Task: estimate the CHGNet 0.3.0 (machine-learned potential) result for Sr2FeTaO6 (Fm-3m) (remark: not the ground state).
Answer: volume 13.0 Å³ per atom
In experiments on Sr2FeTaO6 (P21/c), the volume is 12.57 Å³/atom (diffraction).